DFT results

Task: estimate the PET-OMat-S (machine-learned potential) result for GaAl₅P₅Sb in Cm, No. 8 (remark: without LO-TO splitting).
Answer: top optical phonon 429 cm⁻¹

Q: What does revPBE+D3(BJ) give for In2AlN3 in Cmc21?
A: The volume is 13.8 Å³ per atom.

Task: estimate the GFN1-xTB (tight binding) result for willemite-II Si₃N₄ in I-43d, No. 220 (-1.5% biaxial strain in the (110) plane).
Answer: mean electron mass 0.74 electron masses
Experiment gives Si3N4 (amorphous) an electron mass of 0.5 m_e (film, approximate value).

Task: estimate the HSE06 result for Ga2AlAs3 in P3m1.
Answer: calculated smallest direct gap 1.497 eV

Task: estimate the PET-OMat-S (machine-learned potential) result for TiAl in P-6m2, No. 187 (-1% biaxial strain in the (0001) plane).
Answer: volume 16.4 Å³ per atom

Task: estimate the LDA result for LiCu₂Zn in P4/mmm, No. 123.
Answer: lowest optical phonon at the zone centre (negative if imaginary) 179.6 cm⁻¹

Q: What does WC give for TiGa in P4/nmm, No. 129?
A: The calculated band gap is 0.00 eV.

Q: What does PBE+D4 give for K3SbTe4 in I-43m?
A: The volume is 37.5 Å³ per atom.

Q: What does TPSS give for maldonite (Au₂Bi) (at 0.5 GPa)?
A: The volume is 21.3 Å³ per atom.
As measured, Au2Bi (Fd-3m) at ambient pressure has a volume of 20.87 Å³/atom (diffraction).

Q: What does SevenNet-l3i5+D3(BJ) (machine-learned potential) give for Sr₂HfSnO₆ in I4/m, No. 87?
A: The volume is 13.6 Å³ per atom.

Q: What does AM05 give for rock-salt TiC in Fm-3m, No. 225?
A: The bulk modulus is 269 GPa.
Experiment gives it a bulk modulus of 242 GPa (NaCl structure, from elastic constants).

Task: estimate the PBE result for Mn₂Co₂N in Cmmm, No. 65 (+3% shear strain between [010] and [100]).
Answer: net moment 1.36 μB per atom

Q: What does MACE-MPA-0+D3(BJ) (machine-learned potential) give for CdSn₅O₆ in Cm, No. 8 (+1.5% uniaxial strain along [100])?
A: The volume is 18.1 Å³ per atom.

Task: estimate the PBE result for a sheet of CdGeCl6.
Answer: mean in-plane Young's modulus of the sheet 15.40 N/m

Q: What does PBEsol give for Y₄PO₄I in C2/m, No. 12?
A: The volume is 17.8 Å³ per atom.

Task: estimate the PBEsol result for SnSiC₂ in P3m1, No. 156.
Answer: calculated smallest direct gap 2.297 eV